The (0001) face of alpha-quartz germanium(IV) oxide (slab thickness = 13.4 Å) was studied in HSE06@PBE, where its electron affinity equals 4.71 eV.
Within HSE06@PBE, a (10-10) film of ZnTe (about 11 Å thick, with S for the outermost Te) is found to have an electron affinity of 3.65 eV.
A 2D sheet of Ga2TeSe (R3m) (number of layers: 4) was studied in vdW-DF2 (remark: doubtful), where its electron affinity equals 3.86 eV.
The (11-20) face of ScCuS2 (P3m1) (slab thickness = 3.8 Å) was studied in DFT (PBE), where its electron affinity equals 3.73 eV.
Within DFT (PBE), the (100) surface of AlH3 (Pnnm) (8.1 Å film) is found to have an electron affinity of 2.90 eV.
A sheet of BiSbSTe2 (R3m) (2 layers) was studied in PBE+D3 (remark: doubtful), where its electron affinity equals 4.11 eV.
The (001) face of TaNSe (P2_1/c) (slab thickness = 11.2 Å) was studied in DFT (PBEsol), where its electron affinity equals 5.44 eV.
The (010) face of SnGe2C3 (Imm2) (5.0 Å thick hydrogen-passivated film) was studied in HSE06@PBE, where its electron affinity equals 1.47 eV.
A 2D sheet of WSeTe (R3m) (number of layers: 3) was studied in PBE+D3(BJ) (remark: doubtful), where its electron affinity equals 5.11 eV.
In experiments on CdTe (F-43m), the electron affinity is 4.5 eV (300 K). The (11-20) surface of wurtzite CdTe (P63mc) (9.2 Å film) was studied in HSE06@PBE, where its electron affinity equals 3.47 eV.
The (010) face of sodium cuprate(III) (C2/m) (slab thickness = 4.2 Å) was studied in WC, where its electron affinity equals 4.58 eV.
The (100) face of GeSiO4 (Pmn2_1) (slab thickness = 4.2 Å) was studied in DFT (PBEsol), where its electron affinity equals 6.80 eV.
Within MS2, a 2D sheet of CdI2-type hafnium(IV) selenide (number of layers: 3) is found to have an electron affinity of 5.16 eV.
Within DFT (r2SCAN), the (100) face of CuBiOTe (P4/nmm) (slab thickness = 10.0 Å) is found to have an electron affinity of 3.79 eV.
As measured, ZnS (phase not stated) has an electron affinity of 3.9 eV (300 K). Within DFT (r2SCAN), the (11-20) face of wurtzite zinc monosulfide (P6_3mc) (slab thickness = 3.8 Å) is found to have an electron affinity of 2.90 eV.
Within HSE06@PBE, a 2D sheet of MoSeTe (R3m) (number of layers: 3) (remark: doubtful) is found to have an electron affinity of 4.71 eV.
Experiment gives WS2 (R3m) an electron affinity of 3.62 eV (film, 1 layer, inverse photoemission with UPS). Within rev-vdW-DF2, a 2D sheet of tungstenite (tungsten(IV) sulfide) (P6_3/mmc) (number of layers: 3) is found to have an electron affinity of 4.22 eV.
The (11-20) face of Tl3Cl2I (P-6m2) (slab thickness = 4.6 Å) was studied in PBE0@PBE, where its electron affinity equals 1.99 eV.
Within PBE+D3(BJ), a 2D sheet of BiSb3Se2Te4 (Cm) (1L) is found to have an electron affinity of 4.29 eV.
A substitutional selenium impurity at the sulfur site (Se_S) in a sheet of zirconium disulphide (1/24 substitution) was studied in hybrid DFT (HSE06), where its electron affinity equals 5.07 eV.
Within DFT (r2SCAN), the (010) face of SnSi5 (Imm2) (11.9 Å thick hydrogen-passivated film) is found to have an electron affinity of 3.58 eV.
The (010) surface of BaAg2SnSe4 (I222) (11.6 Å film) was studied in DFT (PBEsol), where its electron affinity equals 4.30 eV.
Within rSCAN, the (111) face of antifluorite dimagnesium germanide (slab thickness = 3.7 Å) is found to have an electron affinity of 2.71 eV.
Within DFT (PBEsol), the (11-20) face of MgZnO2 (R3m) (slab thickness = 6.5 Å) is found to have an electron affinity of 3.57 eV.
The (100) face of Si2CGe (Pmn2_1) (slab thickness = 10.2 Å) was studied in DFT (PBEsol), where its electron affinity equals 4.63 eV.
The (100) surface of Sc2O3 (C2/m) (11.3 Å film) was studied in hybrid DFT (HSE06), where its electron affinity equals 2.02 eV.
The (11-20) face of InGaAlP3 (P3m1) (slab thickness = 5.9 Å) was studied in DFT (PBEsol), where its electron affinity equals 4.98 eV.
Within DFT (PBEsol), the (111) face of antifluorite dimagnesium stannide (slab thickness = 11.8 Å) is found to have an electron affinity of 3.30 eV.
The (11-20) face of Mg4SiGe (R-3m) (slab thickness = 11.2 Å) was studied in DFT (PBEsol), where its electron affinity equals 3.81 eV.
Experiment gives Ta2O5 (phase not stated) an electron affinity of 3.2 eV. The (100) face of ditantalum pentoxide (Pmmn) (slab thickness = 9.6 Å) was studied in DFT (PBEsol), where its electron affinity equals 3.87 eV.
Within DFT (r2SCAN), the (010) surface of Cd2HgSTe2 (Imm2) (4.5 Å film) is found to have an electron affinity of 3.68 eV.
As measured, GeSe (Pnma) has an electron affinity of 4.27 eV (ionisation energy less the band gap). A 2D sheet of α-germanium(II) selenide (number of layers: 3) was studied in DFT-LDA, where its electron affinity equals 3.88 eV.